{"formula": "TlCd3O(OH)4F3", "sg": "P1", "xc": "r²SCAN+rVV10", "V/N [A^3/atom]": 11.3}
{"formula": "PdGeO₄", "sg": "P2/m", "xc": "r²SCAN", "V/N [A^3/atom]": 10.0}
{"formula": "Zn₃CoTe₅", "sg": "P2₁", "xc": "r²SCAN+rVV10", "V/N [A^3/atom]": 26.4}
{"formula": "PtAu₂MoO₆", "sg": "Cmc2₁", "xc": "r²SCAN", "V/N [A^3/atom]": 13.0}
{"formula": "Ga₂NbO₅", "sg": "Cc", "xc": "r²SCAN", "V/N [A^3/atom]": 11.8}
{"formula": "tetradymite (Bi₂Te₂S)", "sg": "R3̄m", "xc": "rev-vdW-DF2", "V/N [A^3/atom]": 31.8, "experimental value": "volume 32.48 Å³/atom (diffraction)"}
{"formula": "Tl₃SnV₄O₁₆", "sg": "Pmm2", "xc": "r²SCAN", "V/N [A^3/atom]": 12.8}
{"formula": "Ni₂Ge₃", "sg": "P6₃/mmc", "case": "spin polarization neglected", "xc": "r²SCAN", "V/N [A^3/atom]": 14.6}